According to PBEsol, Fe3Co3Ni2 in P4mm has a magnetic moment of 1.77 μB per atom.
At the PBEsol level, perovskite KYbF3 shows a bulk modulus of 67 GPa.
At the HSE06 level, Mn2CoGe in P4/mmm (+3% biaxial (001) strain at constant perpendicular cell length) (remark: doubtful: it relaxed to a cell whose proportions differ from the given one's by over 8%) shows a calculated band gap of 0.00 eV.
At the optB88-vdW level, CO2 in P42/mnm (pressure: 6 GPa) (remark: doubtful) shows a hole mass (harmonic mean over directions) of 1.966 m_e.
According to PBEsol, BiIrF6 in R-3 has a volume of 15.0 Å³ per atom.
According to TASK, BaSbH in P1 (+3% (010) biaxial strain) has a hole mass (harmonic mean over directions) of 0.637 m_e.
According to PBEsol, MgAu5Ag2 in I4/mmm (-0.75% (100) biaxial strain) has a density of states within about 0.2 eV of the Fermi level of 0.287 states/eV per atom, an energy relative to the unstrained cell of 0.546 meV/atom and a mean in-plane stress, positive in tension of -0.764 GPa.
At the rev-vdW-DF2 level, As4SO7 in P-1 shows a formation energy of -1.06 eV per atom.
According to PBEsol+DMFT, PbMnZnF6 in P312 (constrained to the BaMnZnF6 lattice) has a largest lasting moment of a d shell in the paramagnet of 4.922 μB and a largest instantaneous moment of a d shell of 4.930 μB.
According to PBEsol, TaCuAgAl in F-43m has a formation energy of 0.19 eV per atom.
According to optB88-vdW, ordered Ba0.75Ca0.25S in Pmma has a hole mass (harmonic mean over directions) of 0.554 m_e.
At the SCAN+rVV10 level, C22H14 in P-1 (at 1 GPa) shows a calculated band gap of 0.40 eV. Measurements on C22H14 (P-1) at ambient pressure find an optical gap of 1.78 eV (10 K, reflectance and transmission).
At the DD-r2SCANH level, GaAl3P2Sb2 in Cm (+3% biaxial (001) strain at constant perpendicular cell length) shows a calculated smallest direct gap of 0.949 eV.
According to PBEsol, V2Ga in Cmcm (remark: doubtful: the cells may differ in a second way, such as a distortion that only some of them made, so their differences needn't come from the stated change) has a reflectance at 589 nm of 58.96 %, a refractive index at 589 nm of 3.971, a refractive index at 193 nm of 1.665 and an extinction coefficient at 193 nm of 2.602.
According to MACE-MPA-0 (machine-learned potential), Na4SeO5 in I4 has a bulk modulus of 36 GPa.
At the PBEsol level, Mg2Y3Al in P-3m1 (constrained to the Mg2Y3In lattice) shows an elastic constant C33 of 110.2 GPa, an elastic constant C44 of 25.39 GPa, a Poisson's ratio (Hill average) of 0.232, a longitudinal speed of sound in a polycrystal of 4.821 km/s, a transverse speed of sound in a polycrystal of 2.849 km/s and an elastic Debye temperature of 317.3 K.